| crystal | space group | theory | remark | calculated E_gap [eV] | measured |
|---|---|---|---|---|---|
| trigonal In2GeF6 | P-3m1 | HSE06 | - | 4.51 | - |
| monoclinic Sr4RhH7 | C2/m | HSE06 | - | 0.00 | - |
| Na2LiSnBr6 | R3 | HSE06 | - | 0.79 | - |
| HfPd12Cu6 | R-3 | r2SCAN | - | 0.00 | - |
| Sr2TiVO6 | C2/m | HSE06 | - | 1.73 | - |
| tetragonal LaAg5Cl8 | I-4 | HSE06 | - | 3.42 | - |
| orthorhombic LaYCu2 | Amm2 | r2SCAN | - | 0.00 | - |
| cubic BaPd3Rh4O12 | Im-3 | HSE06 | - | 0.00 | - |
| monoclinic Sc5NbN6 | C2/m | HSE06 | - | 0.00 | - |
| orthorhombic BaBiSe3 | P212121 | HSE06 | - | 1.20 | band gap = 0.9 eV (orthorhombic BaBiSe3 type, powder, 300 K, diffuse reflectance) |
| monoclinic Sr2PbTiO6 | P21/c | r2SCAN | - | 2.30 | - |
| SrMg2Ag9 | R-3m | r2SCAN | - | 0.00 | - |
| triclinic CuICl | P-1 | HSE06 | - | 1.74 | - |
| trigonal Ho2CF2 | P-3m1 | GW (G₀W₀@r²SCAN) | 4f levels left out | 2.22 | - |
| Li4GaRuO6 | C2 | HSE06 | - | 2.80 | - |
| hexagonal LaInS2 | P63/mmc | HSE06 | - | 1.95 | - |
| rhombohedral Hf4PdC3 | R-3m | r2SCAN | - | 0.00 | - |
| monoclinic MgZn3O4 | Cm | HSE06 | - | 3.08 | Mg0.25Zn0.75O (alloy, wurtzite, P63mc): band gap = 3.8 eV (film, 300 K, optical absorption) |
| Sr3AlHO4 | I4/mcm | GW (G₀W₀@r²SCAN) | - | 7.27 | - |
| cubic Cs3AsO3 | P213 | HSE06 | - | 4.37 | - |
| YSc2HfP4 | P2/m | r2SCAN | - | 0.00 | - |
| orthorhombic Ba2CaF6 | Immm | HSE06 | - | 8.66 | - |
| Ti2VO5 | C2/c | HSE06 | - | 1.16 | - |
| monoclinic (C2H6OS)(CHBr3) | Cc | HSE06 | - | 4.48 | - |
| orthorhombic La2IrPt | Amm2 | r2SCAN | - | 0.00 | - |
| K2ZrTeO6 | Fm-3m | r2SCAN | - | 3.06 | - |
| triclinic NiCoSe6 | P-1 | r2SCAN | - | 0.00 | - |
| tetragonal TaV2Au2 | I4/mmm | r2SCAN | - | 0.00 | - |
| trigonal RbCaUCl6 | P-31c | r²SCAN+U | - | 2.54 | - |
| Sr4Ca4Co5Fe3O24 | P1 | HSE06 | - | 0.00 | - |
| CePuH2Cl4 | P-6m2 | HSE06 | - | 3.36 | - |
| monoclinic FeOsTe4 | P2/m | HSE06 | - | 0.95 | - |